DFT results

Within PET-OMAD-S (machine-learned potential), ZrTiC2 [Pmmn] (remark: without LO-TO splitting) is found to have a top optical phonon of 680 cm⁻¹.
B33 HfNi(010) surface (19.4 Å film) was studied in DFT (PBEsol), where its mean distance to the nearest neighbour equals 2.602 Å, its distance between the film's outermost nuclei equals 17.16 Å and its shortest distance between two atoms equals 2.573 Å.
Within HSE06@PBE, Sr on the Ba site in rock-salt BaO [Fm-3m] (1 in 16) is found to have a theoretical widest gap near the Fermi level of 3.542 eV and a theoretical gap between filled and empty levels of 3.542 eV. Experimentally, undoped BaO (Fm-3m) has a band gap of 4.2 eV (single crystal).
A neutral Mn-on-Nb antisite in TaNbMn4 [F-43m] (24-atom cell) was studied in DFT (PBEsol), where its mean outward shift of the defect site's first shell of neighbours equals -0.042 Å and its largest shift of a host atom equals 0.065 Å.
Within DFT (r2SCAN), C on the N site (next to 1 Al and 5 Ga) in AlGa3N4 [Cmmm] (25% C) is found to have a theoretical gap between filled and empty levels of 0.000 eV.
A neutral Ni vacancy defect (6-fold site) in Ni5Ti [F-43m] (24-atom cell, Ni-rich) was studied in PET-OMat-S (machine-learned potential), where its defect formation energy equals 1.3 eV.
Within HSEsol, NbSb2Ta(010) surface [Imm2] (9.3 Å film) is found to have a theoretical band gap of 0.0 eV.
B2CFeLuNi [I-4m2] was studied in DFT (LDA) (remark: doubtful), where its density of states within about 0.4 eV of the Fermi level equals 0.635 states/eV per atom and its spin polarisation near the Fermi level equals -26.17 %.
B4Fe2Mo [Immm] was studied in DFT (r2SCAN), where its density of states within about 0.2 eV of the Fermi level equals 0.396 states/eV per atom, its spin polarisation near the Fermi level equals -44.86 % and its largest spin moment on one atom equals 1.108 μB.
Within DFT (LDA), rock-salt GeTe is found to have a volume of 25 Å³ per atom. As measured, GeTe (Fm-3m) has a volume of 27.27 Å³/atom (diffraction).
Ba2HfO6Pb [P4/mmm] was studied in DFT (PBE), where its volume equals 16 Å³ per atom.
Within PW91, cubic CZr(110) surface (8.3 Å film) is found to have a work function of 3.5 eV. Experimentally, CZr (Fm-3m) has a work function of 3.94 eV (thermionic emission).